Computed values

Formula & Symmetry & Case & Functional & T_N from exchange constants fitted to spin-configuration energies [K] & measured \\
\hline
Cs$_{2}$CrI$_{4}$ & P4/mmm & - & r²SCAN+rVV10 fit to orders, Monte Carlo & 13 & - \\
MnSiF$_{6}$ & P6$_{3}$/m & transition: Néel & r²SCAN+U fit to orders, Monte Carlo & 1 & - \\
CsCo$_{2}$F$_{7}$ & P4/mmm & - & r²SCAN+U fit to orders, Monte Carlo & 388 & - \\
Co2(PO4)F & I41/amd & transition: Néel & r²SCAN+U fit to orders, Monte Carlo & 44 & Co2(PO4)F (phase not stated): Néel temperature = 14 K (magnetic susceptibility) \\
Ag$_{2}$MgFe$_{2}$S$_{5}$ & Cm & transition: Néel & r²SCAN fit to orders, Monte Carlo & 822 & - \\
BaMnCl4 & Cmc21 & - & r²SCAN+U+rVV10 fit to orders, Monte Carlo & 35 & - \\
KFeO$_{2}$ & P3$_{1}$21 & transition: Néel & r²SCAN+U fit to orders, Monte Carlo & 846 & KFeO2 (Pbca): Néel temperature = 1000 K (roughly, by neutron diffraction, on a powder) \\
TlNiCl$_{3}$ & Pm$\bar{3}$m & transition: Néel & r²SCAN+U+rVV10 fit to orders, Monte Carlo & 365 & TlNiCl3 (P63/mmc): Néel temperature = 13 K (magnetic susceptibility) \\
beta-CsCoO$_{2}$ & - & transition: Néel & r²SCAN+U fit to orders, Monte Carlo & 302 & Néel temperature = 423.7 K (by muon-spin relaxation) \\
MnInCl$_{3}$ & Pm$\bar{3}$m & - & r²SCAN+U fit to orders, Monte Carlo & 106 & - \\
KMn$_{4}$NCl$_{6}$ & Pma2 & transition: Néel & r²SCAN+U fit to orders, Monte Carlo & 93 & - \\
rhombohedral LaFeO$_{3}$ & R$\bar{3}$c & transition: Néel & r²SCAN+U fit to orders, Monte Carlo & 647 & LaFeO3 (Pnma): Néel temperature = 480 °C \\
PbNi$_{2}$F$_{6}$ & Fm$\bar{3}$m & - & r²SCAN+U fit to orders, Monte Carlo & 219 & - \\
Sr$_{2}$Ni$_{2}$O$_{3}$F$_{2}$ & Fmmm & transition: Néel & r²SCAN fit to orders, Monte Carlo & 509 & - \\
Pt$_{3}$VO$_{8}$ & P2/m & transition: Néel & r²SCAN fit to orders, Monte Carlo & 27 & - \\
Rb$_{3}$NiF$_{5}$ & P4/mmm & transition: Néel & r²SCAN+U fit to orders, Monte Carlo & 72 & - \\
CoF$_{3}$ & P2$_{1}$/c & transition: Néel & r²SCAN+U fit to orders, Monte Carlo & 400 & CoF3 (perovskite): Néel temperature = 460 K \\
TlCoCl3 & Pnma & transition: Néel & r²SCAN+U+rVV10 fit to orders, Monte Carlo & 207 & TlCoCl3 (Pbca): Néel temperature = 29.5 K (from magnetisation measurements) \\
CsTiF4 & Pmna & transition: Néel & r²SCAN+U fit to orders, Monte Carlo & 29 & - \\
cubic RbNiF3 & Pm-3m & - & r²SCAN+U fit to orders, Monte Carlo & 169 & - \\
LiMnO(PO4) & P-1 & - & r²SCAN+U fit to orders, Monte Carlo & 61 & - \\
WF$_{3}$ & Pm$\bar{3}$m & transition: Néel & r²SCAN+U+rVV10 fit to orders, Monte Carlo & 319 & - \\
K2NiF4-type K$_{2}$CoF$_{4}$ & I4/mmm & - & r²SCAN+U fit to orders, Monte Carlo & 56 & Néel temperature = 107 K (by magnetic measurements) \\
CaMnO3 & R-3c & transition: Néel & r²SCAN+U fit to orders, Monte Carlo & 75 & CaMnO3 (Pnma): Néel temperature = 117 K (G-type antiferromagnetic) \\